First-principles data

monoclinic Sc3AlN4 [C2/m]
functional: DFT (PBEsol)
E_f: -1.81 eV/atom

monoclinic Si2GeO6 [C2]
functional: DFT (PBE)
crystal density: 3.038 g/cm³
mean nearest-neighbor separation: 1.645 Å
lattice constant a: 8.807 Å
b lattice parameter: 5.005 Å
cell parameter along the c axis: 5.575 Å
conventional-cell β: 90.68 °

Janus SnSSe [P3m1], sheet, 4 layers
functional: r2SCAN+D3(BJ)
remark: doubtful
valence band maximum below the vacuum level: 5.82 eV

monoclinic Na3BN2 [P2_1/c]
functional: MS2
remark: doubtful: it includes the strain energy of another functional's geometry
E_f: -0.54 eV/atom

A15 trichromium silicide
functional: DFT (PBEsol)
remark: doubtful: it includes the strain energy of another functional's geometry
E_f: -0.39 eV/atom
experimental value: formation enthalpy = -33.7 kcal/mol (298 K)

thortveitite-type cadmium pyroarsenate
functional: DFT (PBEsol)
minimum distance between any two atoms: 1.704 Å

rock-salt tin antimonide [Fm-3m]
functional: DFT (r2SCAN)
DOS near EF (about ±0.4 eV): 0.429 states/eV per atom

yttrium monosulfide (YS), (001) slab, thickness of about 11 Å, with substitution of the outermost Y by Sc
functional: DFT (PBEsol)
vacuum work function: 2.97 eV

monoclinic SnGeSb4Te8 [Cm], 2D sheet, 1 layer thick
functional: PET-OMat-S (machine-learned potential)
remark: doubtful: it includes the strain energy of another functional's geometry
E_f: -0.12 eV/atom

monoclinic Ga3AlN4 [C2/m]
functional: hybrid DFT (HSE06)
computed Eg^dir: 2.663 eV
experimental value: Ga3AlN4 (alloy, P63mc): band gap = 3.95 eV (film, 106 nm, 300 K, spectroscopic ellipsometry)

zinc-blende gallium(III) nitride(110) surface, 9.7-Å-thick slab
functional: PET-OMAD-S (machine-learned potential)
γ_surf: 1.89 J m-2

InGaSe2 [P3m1], Al substituting for Ga (site 2 of 2), 1 in 8
functional: PBE+D3(BJ)
lattice constant a: 3.894 Å
cell parameter along the c axis: 16.30 Å
average distance from the impurity site to the 4 nearest atoms: 2.516 Å
relative change in volume per atom: 0.029 %